(112̄0) N₂STh₂ surface (P3̄m1), d_slab = 8.0 Å by HISS+SOC => conduction band minimum below the vacuum level 1.68 eV
B₂Cu₂S₃Se (C2), S-site As (site 2 of 2), substituted fraction x = 1/12 by LDA (remark: doubtful: the moment doesn't fit the electron count, so bands are partly filled on this k-mesh) => calculated largest gap near E_F 1.276 eV, calculated E_gap (HOMO-LUMO) 0.000 eV
AlNi₂Ti₂ (P4/mbm) by MS-B86bl => density of states within about 0.2 eV of the Fermi energy 0.587 states/eV per atom
RbAgBr3 (I4/m) by r2SCAN+D3(BJ) (remark: doubtful: it includes the strain energy of another functional's geometry) => heat of formation -1.22 eV atom⁻¹
Pt₃W (P6₃/mmc), W-site Mo, substituted fraction x = 1/6 by r2SCAN+SOC (remark: doubtful: it includes the strain energy of another functional's geometry) => energy of substitution -0.20 eV
Ba3LaS4 (P2/c) by PET-MAD-S 1.6 (machine-learned potential) => average volume per atom 30.6 Å^3/atom
NaO (Cmce) by N12-SX => calculated smallest valence-to-conduction band gap at the same k-point 4.878 eV
(100) GaGe₂Na₅ surface (P2₁/m), d_slab = 11.1 Å by r²SCAN => valence band maximum below the vacuum level 2.49 eV
MoSSe (R3m), two-dimensional crystal, 2-layer by optB88-vdW => calculated energy gap 0.82 eV [experiment: MoSSe (P3m1): optical gap 1.68 eV (film, 1 layer, photoluminescence)]
Sn₂YZn (P4/nmm) by PBEsol => average volume per atom 22.4 Å^3/atom
CTi₂ (I4₁/amd), Ti-site Gd, substituted fraction x = 1/16 by PBEsol => energy of substitution 1.77 eV
Zr5GaCdIn (Ima2) by TM => density of states within about 0.4 eV of the Fermi energy 1.170 states/eV per atom
ordered Mg₀.₇₅Hg₀.₂₅S (P4̄3m), Mg-site Bi, substituted fraction x = 1/12 by SCAN+rVV10 (remark: doubtful: it includes the strain energy of another functional's geometry) => energy of substitution 4.87 eV
Ba2LaRuO6 (R-3), Ge substituting for Ru, 1 in 4 by r²SCAN (remark: not the ground state) => total spin magnetic moment of the cell 8 μ_B, largest single-site spin moment (m_max) 1.619 μ_B
(110) Al₂GaP₃ surface (C222₁), d_slab = 10.4 Å by HSE06 => surface energy σ 1.64 J/m2
CaCuLaTe₃ (P2₁/m) by PBEsol (remark: doubtful) => hole effective mass (harmonic mean over directions) 0.600 mₑ
C₄Nb₂SiTa (P3m1), neutral Ta-on-Si antisite, 32-atom host supercell, chemical potentials taken from the elemental phases by SevenNet-l3i5 (machine-learned potential) => formation enthalpy -0.76 eV
(001) AuCsSSe₂ surface (C2/c), d_slab = 7.0 Å by MS0 => calculated smallest valence-to-conduction band gap at the same k-point 2.251 eV
(110) Mo₃Nb₂ surface (P4/mmm), d_slab = 9.0 Å by r²SCAN => density of states within about 0.2 eV of the Fermi energy 0.719 states/eV per atom
ZrS2, sheet by LDA+U => valence band maximum below the vacuum level 6.64 eV
V2MoSi (P42/mmc), neutral Si-on-V antisite, 32-atom cell by HSE06 (remark: doubtful: the average over energy may be far from the value at the Fermi level itself, and can even change the other way) => density of states within about 0.4 eV of the Fermi energy 0.400 states/eV per atom
Cd₂MgSSe₂ (Cm), Se-site Bi (site 4 of 4), substituted fraction x = 1/12 by PBEsol => energy of substitution 3.19 eV
Ni₄UZn (F4̄3m), Zn-site Ga, substituted fraction x = 1/4 by LDA+SOC => density of states within about 0.4 eV of the Fermi energy 1.302 states/eV per atom
(001) Ge₆MoV₂ surface (C222), d_slab = 19.7 Å by PBEsol => workfunction 4.35 eV